tetragonal Al5CoY in P4/mmm, #123 was studied in MACE-MPA-0 (machine-learned potential), where its elastic constant C44 equals 82.82 GPa, its Poisson's ratio (Hill average) equals 0.203, its longitudinal speed of sound in a polycrystal equals 7.330 km/s, its transverse speed of sound in a polycrystal equals 4.474 km/s and its elastic Debye temperature equals 569.6 K.
Within PET-OMAD-S (machine-learned potential), orthorhombic AsCdPSn in I2_12_12_1, #24 (ε_biax = +2% in the (100) plane, all other strains zero) is found to have an energy relative to the unstrained cell of 8.016 meV/atom and a mean in-plane stress, positive in tension of 2.317 GPa.
In experiments on PbWO4 (I41/a), the volume is 15.28 Å³/atom (diffraction). Within r2SCAN, scheelite-type PbWO4 in I41/a (started as C2/c) is found to have a volume of 15.1 Å³/atom.
monoclinic Al3GaGe2La6 in C2, #5 was studied in r2SCAN, where its density of states within about 0.4 eV of the Fermi level equals 0.830 states/eV per atom, its highest zone-centre vibration of the computed cell equals 269.7 cm⁻¹ and its energy of mixing from La2AlGa and La2AlGe in the Amm2 structure equals -2.708 meV/atom.